Zr2N2S (P-3m1), at 4 GPa by PET-OMAD-S (machine-learned potential) → atomic volume 14 Å³/atom [experiment: Zr2N2S (P-3m1) at ambient pressure: volume = 14.43 Å³/atom (diffraction)]
D022 titanium trialuminide, uniaxial [110] strain of +2% by EAM (force field) (remark: doubtful: it relaxed to a cell whose proportions differ from the given one's by over 8%) → atomic volume 17 Å³/atom
rock salt barium telluride (Fm-3m) by GGA-PBEsol → atomic volume 42 Å³/atom [experiment: volume = 42.62 Å³/atom (diffraction)]
Ta-Au compound TaAu (Pm-3m) by GGA-PBEsol → atomic volume 17 Å³/atom